DFT results

Calculations on orthorhombic B4 V3 (space group Immm) with HSEsol yield a calculated band gap of 0.00 eV. Calculations on rhombohedral Cs3 F4 Tl1 (space group R3m) with SevenNet-l3i5 (machine-learned potential) yield a Hill shear modulus of 7.49 GPa, a VRH Young's modulus of 19.11 GPa, a C11 of 24.97 GPa, a C12 of 9.72 GPa, a C13 of 9.06 GPa and a C33 of 22.46 GPa. Calculations on orthorhombic Ag5 Al1 Pd3 (space group Imm2) (+2.4% biaxial strain parallel to (010), zero out-of-plane strain) with CHGNet 0.3.0 (machine-learned potential) yield an energy relative to the unstrained structure of 13.11 meV per atom and a half-trace of the in-plane stress tensor (compression negative) of 4.874 GPa. With DFT (r2SCAN), we obtain for triclinic C₁₄H₂₀MnN₂O₁₀ (space group P1̄) a largest single-site spin moment (m_max) of 4.587 μ_B. Calculations on CoMgIn3 (space group Pm-3m) with DFT (PBEsol) yield an electronic density of states near the Fermi level (within about 0.2 eV) of 0.534 states/eV per atom. Calculations on tetragonal Au2 Ni3 Zn3 (space group P4̄m2) (-1.5% axial strain in the [001] direction) with DFT (r2SCAN) yield an electronic density of states near the Fermi level (within about 0.2 eV) of 0.361 states/eV per atom, an energy relative to the unstrained structure of 0.770 meV per atom and a uniaxial stress σ (positive in tension) of -1.356 GPa. With hybrid DFT (HSE06), we obtain for KRuF6 (space group R-3) an orientationally averaged effective hole mass (harmonic average) of 4.762 m0, a largest single-site spin moment (m_max) of 2.281 μ_B and a median optical transition energy of 10.60 eV. Calculations on Ca3W2N6 (space group I4/mmm) with hybrid DFT (HSE06) yield an electronic density of states near the Fermi level (within about 0.4 eV) of 0.049 states/eV per atom. Calculations on Ag2GeS3 (space group Cmc21) (+2.4% biaxial strain in the (100) plane) with mTASK yield a calculated direct band gap of 1.725 eV. Experiment gives unstrained Ag2GeS3 (Cmc21) a smallest direct gap of 2.13 eV (powder, UV-vis diffuse reflectance). Calculations on AgGaTe2 (space group I-42d) with MS-PBEl yield an orientationally averaged effective hole mass (harmonic average) of 0.119 m0. With PET-OMat-S (machine-learned potential), we obtain for TiMnPdCd (space group Pmmm) (-0.75% biaxial strain in the (010) plane) (remark: doubtful: it relaxed to a cell whose proportions differ from the given one's by over 8%) a V/N of 15.7 Å^3/atom. Calculations on orthorhombic Pb3 Ti2 (space group Fdd2) with DFT (r2SCAN) yield an electronic density of states near the Fermi level (within about 0.2 eV) of 0.766 states/eV per atom. Calculations on trigonal Ba1 O8 P2 Sc1 (space group P3̄m1) with MACE-MPA-0 (machine-learned potential) yield an E_form of -2.85 eV/atom. With DFT (PBEsol), we obtain for orthorhombic Cu2 Gd1 (space group Imma) (+3% biaxial strain parallel to (001), zero out-of-plane strain) (remark: doubtful) an energy relative to the unstrained structure of 16.93 meV per atom. With HSE06+D3, we obtain for monoclinic C₆H₁₀O₆ (space group C2) (under 6 GPa pressure) a V/N of 7.2 Å^3/atom. Experimentally, C6H10O6 (C2) at ambient pressure has a volume of 9.23 Å³/atom (296 K, diffraction). Calculations on orthorhombic Al2 In2 N1 P3 (space group Pmm2) with DFT (PBEsol) yield an E_form of -0.38 eV/atom.